Co3 Mg1 Ni1 Sc1 [R3m] was studied in GGA-PBEsol, where its density of states within about 0.4 eV of the Fermi level equals 1.042 states/eV per atom, its spin polarisation near the Fermi level equals -39.64 %, its shear modulus (Hill average) equals 70.91 GPa, its Young's modulus (Hill average) equals 183.2 GPa, its highest zone-centre vibration of the computed cell equals 348.7 cm⁻¹ and its largest spin moment on one atom equals 1.175 μB.
Within GGA-PBEsol, Al5 As1 In1 Sb5 [P3m1] is found to have a volume of 29.0 Å³/atom.
Within r²SCAN, Cl1 Na1 O2 [C2/c] (ε = +1% along [001], all other strain components zero) is found to have a lowest optical phonon at the zone centre (negative if imaginary) of 77.34 cm⁻¹, a mean electronic relative permittivity of 2.534 and a long-wavelength refractive index (mean over directions) of 1.592.
Within Stillinger-Weber (force field), Cd5 S4 Te1 [P3m1] is found to have a bulk modulus of 58 GPa.
Within r²SCAN, Ra4TeSeF4 [Cmmm] is found to have a volume of 28.0 Å³/atom.
Co1 Ti2 [I4/mmm] (under 2 GPa pressure) was studied in HSE, where its volume equals 14.6 Å³/atom. Experimentally, Co1 Ti2 (Fd-3m) at ambient pressure has a volume of 12.70 Å³/atom (diffraction).
ScRuNiZn [Pmmm] was studied in optPBE-vdW, where its energy of formation equals -0.40 eV/atom.
Within GGA-PBEsol, As1 Ba1 Cs1 [P4/nmm] (remark: doubtful) is found to have a mean electronic relative permittivity of 6.559 and a long-wavelength refractive index (mean over directions) of 2.561.